Compound & Space group & Case & Theory & Result & expt. \\
\hline
moschelite (dimercury diiodide) & I4/mmm, no. 139 & at a pressure of 3 GPa & rev-vdW-DF2 & harmonic mean of the directional hole effective masses 0.345 mₑ & - \\
HfZrNbN3 & Imm2 & - & vdW-DF-C09 & average volume per atom 11.4 Å³/atom & - \\
LaAs3O8 & Cm, no. 8 & - & PBEsol & average volume per atom 12.6 Å³/atom & - \\
orthorhombic lead hafnium oxide & Pbam, no. 55 & -0.5% [010] uniaxial strain & PBE & average volume per atom 14.3 Å³/atom & unstrained PbHfO3 (Pbam): volume 13.97 Å³/atom (diffraction) \\